Crystal, Space group, Case, experimental value, Method, Remark, Result
MnCoSSe, P-6m2, -, -, PBE, doubtful, theoretical density 6.068 g cm⁻³; average nearest-neighbour interatomic distance 2.458 Å; a-axis lattice constant 3.566 Å; length of lattice vector c 22.35 Å; Mn-site bond length averaged over the 8 nearest neighbours 2.659 Å
SnHfS₃O, Cm, +1.2% uniaxial deformation along [010], -, HSE06@PBE, -, calculated bandgap 1.36 eV
GeSi₃, P3m1, +1.6% uniaxial deformation along [0001], -, MACE-MPA-0 (machine-learned potential), -, strain energy per atom 2.974 meV/atom; uniaxial stress (tension positive) 2.795 GPa
LiNbO3-type magnesium metasilicate, -, -, "MgSiO3 (Pbca): electronic permittivity 2.66 (along c, 60 K, polarised infrared reflectance); MgSiO3 (enstatite): refractive index 1.65 (approximate average index); MgSiO3 (enstatite, Pbca): size of the birefringence 0.01 (at 589 nm)", PBE, -, lowest zone-center optical phonon frequency (negative if imaginary) 270.9 cm⁻¹; mean electronic dielectric constant ε_∞ 3.365; orientationally averaged refractive index in the long-wavelength limit 1.835; Δn (n_e − n_o) 0.010
V₂S₅ (divanadium pentasulfide), P2/m, at a pressure of 1.5 GPa, -, PBE, -, volume per atom 21.5 Å^3/atom
TiZrC₂, Pmmn, -, -, PBEsol, -, theoretical density 6.039 g cm⁻³; average nearest-neighbour interatomic distance 2.182 Å; a-axis lattice constant 3.274 Å; b 4.820 Å; length of lattice vector c 5.685 Å; C-site bond length averaged over the 8 nearest neighbours 2.289 Å
ZnMgTe₂, P4̄m2, -, -, PBEsol, -, volume per atom 30.5 Å^3/atom
WMo6C7, P-6m2, at 2 GPa, -, PBE, -, average DOS within approximately ±0.4 eV of the Fermi level 0.219 states/eV per atom
Mg₆SiO₈, P6₃mc, -, -, PBEsol, -, E_form -2.21 eV per atom
Al₅In, C2/m, -, -, optB88-vdW, doubtful, average DOS within approximately ±0.2 eV of the Fermi level 0.381 states/eV per atom
Ni₂Pd₃PtSi₃, Amm2, +1% uniaxial deformation along [100], -, PBEsol, -, a-axis lattice constant 3.556 Å; b 10.52 Å; length of lattice vector c 6.255 Å; theoretical density 10.16 g cm⁻³; average nearest-neighbour interatomic distance 2.355 Å; minimum distance from Ni to its nearest neighbors 2.295 Å
wurtzite beryllia, P6₃mc, -, volume 6.90 Å³/atom (diffraction), PET-OMat-S (machine-learned potential), -, volume per atom 7.1 Å^3/atom
hexagonal tungsten(VI) oxide, P6/mmm, at a pressure of 5 GPa, WO3 (P6/mmm) at ambient pressure: volume 14.99 Å³/atom (diffraction), PBEsol, -, volume per atom 14.5 Å^3/atom
NbRuBa₂O₆, P4/mmm, ε_biax = +3% in the (110) plane, -, PBEsol, -, a-axis lattice constant 4.070 Å; length of lattice vector c 8.251 Å; theoretical density 6.870 g cm⁻³; average nearest-neighbour interatomic distance 2.176 Å; minimum distance from O to its nearest neighbors 2.000 Å; distance from O to its farthest first-shell neighbor 2.125 Å
CoSrSi₂, I4/mmm, at a pressure of 4 GPa, -, PBEsol, -, average DOS within approximately ±0.2 eV of the Fermi level 0.442 states/eV per atom
ZnMgO₂, R3̄m, -2.25% uniaxial deformation along [0001], -, PBEsol, -, lowest zone-center optical phonon frequency (negative if imaginary) 174.5 cm⁻¹; mean electronic dielectric constant ε_∞ 4.013
cubic perovskite yttrium orthoaluminate, -, -, "YAlO3 (perovskite, Pnma): formation enthalpy -1813.4 kJ/mol (298 K)", r2SCAN, -, E_form -3.53 eV per atom
Sn₃SSe₂, P3̄m1, at a pressure of 1.5 GPa, -, PBEsol, without LO-TO splitting, highest-frequency Γ mode without LO–TO splitting 206 cm⁻¹
Co2GeSi, P21, +0.5% uniaxial strain along [010], -, CHGNet 0.3.0 (machine-learned potential), -, volume per atom 11.6 Å^3/atom
PdCo₂Fe, Pmmm, -, -, PET-OMat-S (machine-learned potential), -, "isotropic shear modulus μ (Hill approximation) 51.78 GPa; Hill-averaged Young's modulus 139.0 GPa; Poisson's ratio (Hill) 0.343; longitudinal sound speed in the polycrystalline material 4.789 km/s; speed of sound (shear waves, polycrystal) 2.344 km/s; Θ_D (elastic) 339.2 K"
TaGe2, I4/mmm, at 3 GPa, TaGe2 (P6222) at ambient pressure: volume 15.79 Å³/atom (diffraction), PW91, -, volume per atom 16.2 Å^3/atom
Mo₄Cr₂NbHf, P4/mmm, +2% uniaxial deformation along [001], -, r2SCAN, "doubtful: the average over energy may be far from the value at the Fermi level itself, and can even change the other way", average DOS within approximately ±0.2 eV of the Fermi level 0.714 states/eV per atom
theta-aluminum oxide, C2/m, +1.6% uniaxial deformation along [010], unstrained Al2O3 (C2/m): volume 9.37 Å³/atom (diffraction), LDA, -, volume per atom 9.3 Å^3/atom
YGe2SbTe5, P3m1, -, -, rev-vdW-DF2, -, directional harmonic mean hole mass ⟨1/m_h*⟩⁻¹ 0.152 m_e